PBEsol0 gives beta-KBiS2 a theoretical smallest direct gap of 3.011 eV. Experiment gives KBiS2 (alloy, Fm-3m) a band gap of 1.23 eV (diffuse reflectance).

PBE predicts that Mn4Al3B2 (P4/mmm, tetragonal) has a unit cell dimension a of 8.250 Å and a c-axis lattice parameter of 2.824 Å.

PBEsol predicts that VNbO4 (Cmmm) (at 4 GPa) has a longest V bond length in the first coordination shell of 1.954 Å and a relative change in volume ΔV/V_0 of -1.674 %.

PBE predicts that In3Ga3P4As2 (Cm) (remark: doubtful: the gap is so narrow that the bands may be inverted) has an orientationally averaged effective hole mass (harmonic average) of 0.078 m_e.

r2SCAN+SOC predicts that LaOH (Fddd) (at 6 GPa) has a volume of 16.4 Å3/atom.

PET-OMAD-S (machine-learned potential) predicts that TaVO5 (Pm, monoclinic) (at p = 20 GPa) has a volume of 10.4 Å3/atom. Measurements on TaVO5 (Pnma) at ambient pressure find a volume of 16.19 Å³/atom (diffraction).

PBEsol gives MgZn3S4 (Pm) (+1.2% uniaxial strain along [010]) a volume of 20.1 Å3/atom.

r²SCAN predicts that Li2MoO4 (Fd-3m, cubic) (remark: doubtful) has an orientationally averaged effective hole mass (harmonic average) of 1.904 m_e.

RPBE predicts that Al2Re (P-3m1) has a volume of 14.8 Å3/atom.

PBE predicts that BiFeO3 (R3c, rhombohedral) (remark: not the ground state; doubtful: it includes the strain energy of another functional's geometry) has a total energy with respect to the C2/m structure of -9.54 meV/atom.

PET-OMat-S (machine-learned potential) predicts that Ca2Hg2CS (P-6, hexagonal) has an E_form of -0.12 eV atom⁻¹.

RPBE gives GaNbCGe (R3m) a near-Fermi-level density of states (DOS, window half-width ≈ 0.2 eV) of 0.432 states/eV per atom and a ⟨v_F⟩ of 6.072 10⁵ m/s.

PBE predicts that Pd4SiGe3 (I4mm, tetragonal) has a unit cell dimension a of 4.933 Å, a c-axis lattice parameter of 10.35 Å, a ρ of 8.854 g/cm3, an average nearest-neighbour interatomic distance of 2.560 Å, a shortest Pd–X distance (X in the first shell) of 2.486 Å and a longest Pd bond length in the first coordination shell of 3.024 Å.

rigid-ion Morse (force field) gives TiZrO4 (Cmmm, orthorhombic) (at p = 5 GPa) a G_VRH of 128.6 GPa and a polycrystalline Young's modulus (Hill) of 332.8 GPa. When TiZrO4 (alloy, Pbcn) is measured, the Young's modulus is 161 GPa (impulse excitation on ceramics of several porosities).

MEAM (force field) gives Fe4CoNi3 (I4/mmm) a bulk modulus B_0 of 192 GPa.

PBE+D3(BJ) predicts that BiSbTe3 (R3m, rhombohedral) has a volume of 32.5 Å3/atom.